First-principles data

K3MnCrO8 (R3m, #160) was studied in r²SCAN+rVV10, where its volume equals 15 Å³/atom. Within DFT-r2SCAN, Cu2WO6 (P-1, #2) is found to have a volume of 13 Å³/atom. Measurements on CrNb2Se4 (C2/m) find a volume of 19.17 Å³/atom (diffraction). Within r²SCAN+rVV10, CrNb2Se4 (P-3m1, #164) is found to have a volume of 20 Å³/atom. Mg2PdO4 (Imma) was studied in DFT-r2SCAN, where its volume equals 11 Å³/atom. Within r²SCAN+rVV10, NiAuSn2Bi4 (Aea2) is found to have a volume of 26 Å³/atom. Co4SbTe3 (P63/mmc) was studied in DFT-r2SCAN, where its volume equals 19 Å³/atom. Within r²SCAN+rVV10, Ta4SnAs5 (Cm, #8) is found to have a volume of 18 Å³/atom. CoWO3(SeO4) (P21/c, #14) was studied in r²SCAN+U+rVV10, where its volume equals 12 Å³/atom. Within DFT-r2SCAN, Fe2Be13B4 (R-3m) is found to have a volume of 7 Å³/atom. Within r²SCAN+rVV10, NiAu4S3 (P63/mmc, #194) is found to have a volume of 18 Å³/atom. Ni2GaAs (Pmn21, #31) was studied in r²SCAN+rVV10, where its volume equals 13 Å³/atom. In the lab, BaMnGe (P4/nmm) shows a volume of 26.73 Å³/atom (diffraction). Within DFT-r2SCAN, BaMnGe (P4/nmm, #129) is found to have a volume of 27 Å³/atom. YNiHfN3 (P4/nmm, #129) was studied in DFT-r2SCAN, where its volume equals 12 Å³/atom. MgBe3O4 (Cmc21) was studied in DFT-HSE06, where its volume equals 8 Å³/atom. Within DFT-r2SCAN, YMo2N5 (Pbam) is found to have a volume of 12 Å³/atom. SrScO2 (P21/m, #11) was studied in DFT-r2SCAN, where its volume equals 17 Å³/atom. ScZrAsTe3 (Pmmm, #47) was studied in DFT-r2SCAN, where its volume equals 26 Å³/atom. Ga6Se (P-3m1, #164) was studied in DFT-r2SCAN, where its volume equals 21 Å³/atom. Within r²SCAN+rVV10, Nb2Mn3Al (P63/mmc, #194) is found to have a volume of 15 Å³/atom. double perovskite Sr2YSbO6 was studied in DFT-r2SCAN, where its volume equals 14 Å³/atom. BiP2O6F (P21) was studied in r²SCAN+rVV10, where its volume equals 14 Å³/atom. Within r²SCAN+rVV10, ZrSnW2N6 (P4/mmm, #123) is found to have a volume of 14 Å³/atom. Within DFT-r2SCAN, Ta3Fe3Co3ZnAl2 (Imm2) is found to have a volume of 13 Å³/atom. MgSn2As2 (R-3m) was studied in DFT-r2SCAN, where its volume equals 24 Å³/atom.